compound, symmetry, case, method, result, observed
Pb4B5P5O24, R3, -, "r2SCAN, of the electrons alone, at long wavelengths", refraction index 1.760; birefringence 0.001, -
LiNbCo2, Fm-3m, no spin, r2SCAN, theoretical density 7.43 g/cm³; cohesive energy 4.24 eV/atom; D(E_F) 0.30 per eV per atom, -
CaSnSiS4, Pnma, -, HSE06, theoretical bandgap 2.51 eV, -
Li2RhAu, Pmm2, no spin, r2SCAN, theoretical density 9.25 g/cm³; cohesive energy 3.28 eV/atom; D(E_F) 0.446 per eV per atom, -
KThPt2Sb2, P-3m1, -, r2SCAN, ρ(300 K) for 8 nm × 8 nm wire from r2SCAN 45.5 micro-ohm cm, -
KZn2ScS4, P-3m1, temperature: 300, r2SCAN, "maximum directional lattice thermal conductivity at 300 K from the Boltzmann transport equation with r2SCAN 8.08 W/mK; κ_lat along the lowest-conductivity axis (T = 300 K, r²SCAN) 3.12 W/mK; κ_ph anisotropy (most conductive over least conductive direction) at T = 300 K in r2SCAN 2.6; average lattice thermal conductivity κ_L at 300 K without isotope scattering (Boltzmann transport equation, r2SCAN) 6.60 W/mK; mean fractional phonon linewidth ⟨Γ/ω⟩ at T = 300 K from r²SCAN 1.5 %; r2SCAN BTE coherent share of κ_lat at 300 K 4 %", -
RaIn2Sb2, P-6m2, -, r2SCAN+rVV10, theoretical density 6.38 g/cm³; E_hull (compound itself excluded from the hull) 31 meV per atom; cohesive energy 3.10 eV/atom; D(E_F) 0.01 per eV per atom, -
AcBrF2, R-3m, -, r2SCAN+rVV10, average volume per atom 21.7 Å³/atom, -
germanium diarsenide, Pnma, -, a fit to the RPA's screening (on r2SCAN's bands), range-separation parameter 1.20 Å⁻¹, -
Li2NiSi, P4/nmm, -, r2SCAN, enthalpy of formation -0.37 eV/atom, -
K2NiF4-type strontium orthotitanate, -, -, r2SCAN+rVV10, theoretical bandgap 2.44 eV, "band gap 3.52 eV (powder, 295 K, diffuse reflectance)"
PdAsSe, P213, -, r2SCAN, net spin moment 0.00 μB per atom, -